Calculated properties

Crystal & Symmetry & Case & lab value & Functional & Result \\
\hline
Si$_{5}$C$_{3}$ & P$\bar{4}$3m & boron substitutional on silicon (next to 4 Si), site fraction 1/20 & - & r2SCAN & cell parameter a 4.589 Å; average nearest-neighbor distance at the 4-coordinate dopant site 1.921 Å; per-atom volume change ΔV/V$_{0}$ -3.510 % \\
InGaSSe & R3m & lead substitutional on indium, site fraction 1/7 & - & PBE+D3(BJ) & cell parameter a 3.843 Å; lattice constant c 24.04 Å; average nearest-neighbor distance at the 4-coordinate dopant site 2.738 Å; per-atom volume change ΔV/V$_{0}$ 1.509 % \\
CrMoN$_{2}$ & P3m1 & - & - & LDA & cell parameter a 2.746 Å; lattice constant c 10.70 Å \\
InGa3P3As & P3m1 & - & - & PBEsol & cell parameter a 3.947 Å; lattice constant c 13.04 Å \\
Ga$_{4}$N$_{3}$P & P3m1 & - & - & PBE & cell parameter a 3.371 Å; lattice constant c 11.21 Å \\
Ge$_{5}$Si$_{3}$ & P3m1 & - & - & PBEsol & cell parameter a 3.942 Å; lattice constant c 25.89 Å \\
Ga$_{5}$P$_{4}$As & Cm & - & - & PBEsol & cell parameter a 6.705 Å; b 3.886 Å; lattice constant c 15.96 Å; density 4.415 g/cm3; mean distance to the closest neighbouring atom 2.360 Å; mean P–neighbor distance (4 nearest neighbors) 2.364 Å \\
ZrTiSi$_{2}$ & Pmn2$_{1}$ & hafnium substitutional on zirconium, doped with 25% hafnium, biaxially strained by -3% in the ordered crystal's own (001) plane & - & PBE & cell parameter a 3.616 Å; b 6.568 Å; lattice constant c 5.254 Å; average nearest-neighbor distance at the 7-coordinate dopant site 2.738 Å; per-atom volume change ΔV/V$_{0}$ -0.228 % \\
CaPbF$_{4}$ & P2$_{1}$/m & - & - & PBEsol & cell parameter a 6.204 Å; b 3.762 Å; lattice constant c 7.274 Å; density 6.340 g/cm3; mean distance to the closest neighbouring atom 2.328 Å; lattice angle β of the conventional cell 94.06 deg \\
BeTiB & P$\bar{6}$m2 & - & - & PBE & cell parameter a 3.275 Å; lattice constant c 3.153 Å; density 3.837 g/cm3; mean distance to the closest neighbouring atom 2.081 Å; minimum nearest-neighbour distance 1.891 Å \\
fct CoPt & - & - & a = 2.691, c = 3.684 Å (diffraction); CoPt (phase not stated): density = 15.7 g/cm³ (X-ray density) & PBEsol & cell parameter a 2.657 Å; lattice constant c 3.678 Å; density 16.25 g/cm3; mean distance to the closest neighbouring atom 2.629 Å; minimum nearest-neighbour distance 2.629 Å \\
TiNiSi$_{4}$ & R$\bar{3}$m & - & - & PBE & cell parameter a 3.672 Å; lattice constant c 22.91 Å; density 4.076 g/cm3; mean distance to the closest neighbouring atom 2.378 Å; minimum nearest-neighbour distance 2.303 Å \\
ZrPtSi2 & Pmn21 & - & - & PBEsol & cell parameter a 4.064 Å; b 5.751 Å; lattice constant c 5.295 Å; density 9.190 g/cm3; mean distance to the closest neighbouring atom 2.572 Å; minimum nearest-neighbour distance 2.505 Å \\
ZnTiO$_{2}$Cl$_{2}$ & - & nanosheet & - & PBE & cell parameter a 3.368 Å; b 3.737 Å; mean distance to the closest neighbouring atom 2.106 Å; thickness between the outermost atoms 5.420 Å; mean Zn–neighbor distance (6 nearest neighbors) 2.293 Å \\
VO & I4/mmm & iron substitutional on vanadium, site fraction 1/16 & - & PBE & cell parameter a 3.044 Å; lattice constant c 4.256 Å; average nearest-neighbor distance at the 6-coordinate dopant site 2.193 Å; per-atom volume change ΔV/V$_{0}$ 0.718 % \\
TaRuN & P4/nmm & arsenic substitutional on nitrogen, site fraction 1/8 & - & PBE & cell parameter a 2.967 Å; lattice constant c 9.917 Å; average nearest-neighbor distance at the 6-coordinate dopant site 2.792 Å; per-atom volume change ΔV/V$_{0}$ 19.67 % \\